Simulation summary

fluorite-type strontium dibromide was studied in r2SCAN meta-GGA, where its electron density-of-states effective mass equals 0.33 m0, its valence-band DOS effective mass equals 3.17 m0, its smallest vertical gap to the next band up among states near the conduction band edge equals 0.77 eV, its electron effective mass in the lightest direction equals 0.34 m0, its electron effective mass in the heaviest direction equals 0.34 m0 and its energy of the lowest opposite-spin conduction state above the conduction band minimum equals 0.00 eV.
Within r2SCAN meta-GGA, Cs2GaAlSe4 (C2) is found to have a formation energy per atom of -1.28 eV per atom.
LiPt2Be2 (I4/mmm) was studied in r2SCAN meta-GGA, where its net spin moment equals 0.00 μB/atom.
Tl2CaS2 (R-3m) was studied in HSE06 hybrid DFT, where its calculated energy gap equals 1.62 eV.
Within r2SCAN+rVV10, the (100) face of spinel AgIn5S8 is found to have a surface energy of 0.52 J m-2.
orthorhombic Au1 Ra1 (Cmcm) was studied in r2SCAN meta-GGA, where its formation energy per atom equals -0.70 eV per atom.
Within r2SCAN+D4, monoclinic Se2 Te4 Zr3 (C2/m) is found to have a solar absorption efficiency of a flat surface of 60 %, a Q_LSP (−ε′/ε″) at 633 nm of 0.00, a 633 nm reflectivity of 44 % and a difference in %R between polarizations (λ = 633 nm) of 28 points.
gamma-GeTe (Pnma) was studied in an optimally tuned hybrid (PBE-based), where its tuned SR EXX fraction equals 21.9 % and its spread of the WF selected for tuning equals 4.20 Å².
Within r2SCAN, intrinsic part, bands filled at 300 K, orthorhombic Pt1 W1 (Pmma) is found to have a σSH (r2SCAN) of 90 ħ/e S/cm and a r²SCAN intrinsic SHC for a spin current polarized along its flow direction of 111 ħ/e S/cm.
Within GW (G0W0 from r2SCAN), orthorhombic Ge2 K2 Nb1 O10 Ta1 (Pna21) (start: r²SCAN) is found to have a calculated energy gap of 5.93 eV.
PdAl3O6H2 (P-3m1) was studied in r2SCAN meta-GGA, where its cell volume per atom equals 8.5 Å3/atom.
trigonal calcium perrhenate (CaRe2O8) (P-3) was studied in r2SCAN meta-GGA (remark: without LO-TO splitting), where its highest phonon wavenumber at q = 0 (without LO–TO splitting) equals 1027 cm⁻¹.
orthorhombic Pb2 Pd3 S2 (Pmmn) was studied in r2SCAN meta-GGA, where its net spin moment equals 0.00 μB/atom.
Within r2SCAN meta-GGA, the (01-13) face of trigonal Co2 Fe7 (P-3m1) is found to have a surface energy of 2.61 J m-2.
Within r2SCAN+U, orthorhombic O3 Ti1 Tl2 (Pnma) (temperature: 300) is found to have a r²SCAN+U Boltzmann transport lattice thermal conductivity κ_lat along [001] at 300 K of 0.88 W/(m K).
Within r2SCAN meta-GGA, zircon (ZrSiO4) is found to have a maximum zone-center phonon frequency without the nonanalytic correction of 1011 cm⁻¹, a position of the strongest Raman peak between 120 and 400 cm⁻¹ of 348 cm⁻¹, a Raman scattering efficiency of the strongest peak in the 120–400 cm⁻¹ range of 80.1 10⁻⁹ per cm and steradian, a fraction of the full spectrum's integrated Raman intensity due to the strongest line from 120 to 400 cm⁻¹ of 26 % and a total Raman scattering efficiency in the 120–400 cm⁻¹ range (excluding LO modes) of 133.0 10⁻⁹ per cm and steradian. In experiments on it, the highest zone-centre phonon is 1008 cm⁻¹ (zircon, tetragonal, Raman spectroscopy).
tetragonal Nb4 Sn2 Ta1 Zr1 (P-4m2) was studied in r2SCAN meta-GGA, where its formation energy per atom equals -0.18 eV per atom.
tetragonal Ac1 C2 Co1 (P41) was studied in r2SCAN meta-GGA, where its calculated smallest valence-to-conduction band separation at the same k-point equals 0.36 eV.
Al2O3 (P-3m1) was studied in r2SCAN meta-GGA, where its modulus of elasticity in shear equals 80 GPa and its E-modulus equals 209 GPa. Experimentally, Al2O3 (R-3c) has a shear modulus of 163 GPa (ceramic, pore-free). Experimentally, Al2O3 (phase not stated) has a Young's modulus of 400 GPa (fiber).
Within r2SCAN+rVV10, hexagonal B2 Rh3 Tb1 (P6/mmm) is found to have a theoretical density of 10.44 g/cm3, a ΔE vs. competing phases of -7 meV atom⁻¹ and a density of states at the Fermi level of 0.36 per eV per atom.
cubic Au3 Ge5 P6 (I-43m) was studied in r2SCAN+rVV10, where its formation energy per atom equals -0.05 eV per atom.
The (20-3) surface of Nb5TcNi2B6 (Cm) (no spin) was studied in r2SCAN meta-GGA, where its surface energy equals 3.33 J m-2.
tetragonal beryllium arsenide (Be3As2) (P42/nmc) was studied in r2SCAN meta-GGA, where its theoretical density equals 3.96 g/cm3, its ΔE vs. competing phases equals 13 meV atom⁻¹ and its E_coh per atom equals 3.60 eV per atom.
rhombohedral Ca7 O39 Si16 (R3) was studied in r2SCAN meta-GGA, where its theoretical density equals 2.32 g/cm3, its ΔE vs. competing phases equals 58 meV atom⁻¹ and its E_coh per atom equals 6.33 eV per atom.
orthorhombic B1 Nb1 Si1 (Pmmm) was studied in r2SCAN meta-GGA, where its cell volume per atom equals 11.8 Å3/atom.
Within Boltzmann equation in r2SCAN, hexagonal zinc monoxide (ZnO) (P63mc) is found to have an off-diagonal fraction κOD/κL at 300 K (BTE, r2SCAN) of 0.83 %, a ratio of maximum to minimum directional lattice thermal conductivity at 300 K from the Boltzmann transport equation with the r2SCAN functional of 1.01, a r2SCAN BTE phonon thermal conductivity κph in the direction of poorest heat conduction at 300 K of 36.95 W/(m K), a mean relative spectral width of the phonon modes at 300 K from Boltzmann transport theory at the r²SCAN level of 0.75 % and an average lattice thermal conductivity at 300 K from the Boltzmann transport equation with r2SCAN of 37.09 W/(m K). As measured, ZnO (wurtzite, P63mc) has a thermal conductivity of 0.54 W/(cm K) (300 K).
rhombohedral lead metatantalate (PbTa2O6) (R-3m) was studied in r2SCANh, where its ε∞ equals 5.08, its frequency of the softest optical mode at the Brillouin-zone center equals -46 cm⁻¹ and its frequency of the highest optical mode at the Γ point (LO–TO splitting included) equals 946 cm⁻¹.
Within r2SCAN meta-GGA, bixbyite diindium trioxide is found to have a cell volume per atom of 13.1 Å3/atom. As measured, it has a volume of 12.94 Å³/atom (diffraction).
InSiTe3 (R-3) was studied in HSE06+D3, where its maximum phonon frequency ω_max at Γ (HSE06, no NAC) equals 506 cm⁻¹, its strongest IR line intensity normalized to the sum of all IR intensities, calculated with HSE06 equals 41 %, its IR intensity of the strongest mode (HSE06) equals 411 km/mol per formula unit, its total IR intensity per unit volume (HSE06) equals 6.90 km/mol per Å³ and its position of the strongest IR peak (HSE06) equals 375 cm⁻¹.
orthorhombic Pt3 S2 (Cmmm) was studied in r2SCAN+rVV10, where its cell volume per atom equals 17.6 Å3/atom.
triclinic As4 S3 Te3 (P1) was studied in HSE06 hybrid DFT, where its calculated smallest valence-to-conduction band separation at the same k-point equals 1.39 eV.
Within AMSET without the carriers' screening of phonons (r2SCAN's bands fitted to HSE06's, with spin-orbit coupling), trigonal Cu2 Ra1 Sn1 Te4 (P3121) (temperature: 600, bands: hse06, carriers: electrons, doping: 19) is found to have an AMSET-calculated electron mobility μe at 600 K of 20 cm²/(V s), an electron mobility μe at 600 K along the second-highest-mobility axis (AMSET) of 23 cm²/(V s), a relative contribution of polar optical phonons to electron scattering in the pure crystal at 600 K of 96 %, a Fröhlich scattering rate for electrons in the pristine material at 600 K of 83.4 per ps, an electron drift mobility μ computed using AMSET at a carrier density of 10¹⁹ cm⁻³ and 600 K of 17 cm²/(V s) and an AMSET n-type conductivity at 600 K for n = 10¹⁹ cm⁻³ of 28 S/cm.